DFT results

* monoclinic nickel(II) metaphosphate (NiP$_2$O$_6$) (C2/c, monoclinic): Boltzmann equation in r2SCAN+U (remark: without scattering by spins) κ$_{lat}$ anisotropy ratio (max/min) at 300 K from BTE calculations using r2SCAN with a Hubbard U correction 1.33, lattice thermal conductivity along the least conductive direction at 300 K (BTE, r2SCAN+U) 2.10 W m-1 K-1, average lattice thermal conductivity at 300 K from the Boltzmann transport equation with r2SCAN+U 2.43 W m-1 K-1, average κ$_{lat}$ (r2SCAN+U, 300 K, grain size 20 nm) 1.47 W m-1 K-1
* huntite-type neodymium gallium borate: DFT-HSE06 mean atomic volume 9.8 Å³ per atom [experiment: volume = 9.77 Å³/atom (diffraction)]
* tetragonal SrAg$_2$O$_2$ (I4$_1$/amd, tetragonal): harmonic phonons in HSE06 (as a correction to r2SCAN's) maximum HSE06 phonon frequency at Γ (no NAC) 540 cm^-1, minimum phonon frequency ω$_{min}$ from the HSE06 hybrid functional (negative if imaginary, otherwise 0) -120 cm^-1, lowest HSE06 optical phonon frequency at Γ (negative if imaginary) -68 cm^-1, ω$_{min}$ of primitive-cell-doubling phonons (HSE06, negative if imaginary) -120.1 cm^-1, phonon ω$_{max}$ (HSE06) 594 cm^-1
* Ca3Al2GeAs (Imm2): PBEsol with the coupling to phonons γ 18.69 mJ/(mol K²)
* orthorhombic Mg$_2$HgTe$_3$ (Imm2, orthorhombic), temperature: 600, bands: hse06, carriers: electrons, doping: 19: r2SCAN's bands fitted to HSE06's (with spin-orbit coupling) band gap used in the calculation (HSE06 with spin-orbit coupling) 1.78 eV
* monoclinic Cu$_2$Al$_2$Te$_3$S (C2, monoclinic): DFT-HSE06 calculated smallest direct band-gap energy E$_g$,dir 2.10 eV, D$_{calc}$ 4.92 g/cc, formation energy with respect to competing phases 33 meV atom⁻¹
* Y2Ge (P-62m): DFT-r2SCAN K$_0$ 69 GPa
* SrLaTa2O3N3 (P1): DFT-HSE06 calculated smallest direct band-gap energy E$_g$,dir 2.04 eV